Computed values

tetragonal Rh8Al (I4/mmm) | PET-OMAD-S (machine-learned potential) | volume 13 Å^3/atom
barite-type barium chromate | CHGNet 0.3.0 (machine-learned potential) | volume 16 Å^3/atom [observed: volume = 15.38 Å³/atom (diffraction)]